Crystal; Symmetry; System; Functional; Remark; Highest zone-center phonon frequency [cm⁻¹]; experiment
TaWSe2Te2; P3m1; -; rVV10; without LO-TO splitting; 255; -
LaPdNiZn; R3m; -; r²SCAN; without LO-TO splitting; 220; -
ZrCu2As2; P-3m1, #164; -; HSE; without LO-TO splitting; 226; -
Ir8Mn; I4/mmm, #139; -; MACE-MPA-0 (machine-learned potential); without LO-TO splitting; 199; -
Ta2Hf; P6/mmm, #191; -; PET-OMat-S (machine-learned potential); without LO-TO splitting; 115; -
Cd2La; Fd-3m, #227; -; optB88-vdW; without LO-TO splitting; 170; -
LiY2Sb4; P-4m2, #115; -; PET-OMAD-S (machine-learned potential); without LO-TO splitting; 441; -
Al4NAs3; Amm2; +3% biaxial strain in the (010) plane; GGA-PBEsol; without LO-TO splitting; 547; -
RuWN2; P3m1, #156; -; HSE; "doubtful: it relaxed to a cell whose proportions differ from the given one's by over 8%; without LO-TO splitting"; 777; -
Ga5PSb4; I-4, #82; -; GGA-PBEsol; without LO-TO splitting; 334; -
Ba2Zn2AsSbF2; P4mm; -1.5% uniaxial strain along [100]; GGA-PBEsol; without LO-TO splitting; 256; -
ZnCdTe2; Pmm2, #25; under biaxial strain of +2% in the (001) plane, other dimensions fixed; r²SCAN; without LO-TO splitting; 178; -
Mg2GeSiAs4; I-42m, #121; -; PET-MAD-S 1.6 (machine-learned potential); without LO-TO splitting; 390; -
Al4Ir5Ge; P4/mmm, #123; +1% [110] uniaxial strain; MACE-MPA-0 (machine-learned potential); without LO-TO splitting; 392; -
VTaGe; Fmmm, #69; -; GGA-PBEsol; without LO-TO splitting; 322; -
cubic BAs; F-43m, #216; -1.5% [001] uniaxial strain; r²SCAN; without LO-TO splitting; 704; unstrained BAs (zinc blende, F-43m): highest zone-centre phonon 697.7 cm⁻¹ (single crystal, Raman spectroscopy)
LiScS2; R-3m, #166; -; GGA-PBEsol; without LO-TO splitting; 594; -
Ag7Ni; Fm-3m, #225; -; PET-OMat-S (machine-learned potential); without LO-TO splitting; 183; -
orthorhombic perovskite NbKO3; -; -; GGA-PBEsol; without LO-TO splitting; 576; highest zone-centre phonon 600 cm⁻¹ (orthorhombic perovskite, ceramic, 300 K, Raman)
Pt4S2Se5Te; P3m1, #156; under biaxial strain of +1.5% in the (0001) plane, other dimensions fixed; rVV10; without LO-TO splitting; 275; -
InY2O; R-3m, #166; -; GGA-PBEsol; without LO-TO splitting; 363; -
CdCaSrAsSb; Cmc2_1, #36; -; r²SCAN; without LO-TO splitting; 217; -
Ni2AgGa2; P-3m1; on the lattice of Pt2AgGa2; r²SCAN; without LO-TO splitting; 165; -
NiAs-type IrSb; -; +3.6% [1-100] uniaxial strain; HSE; without LO-TO splitting; 191; -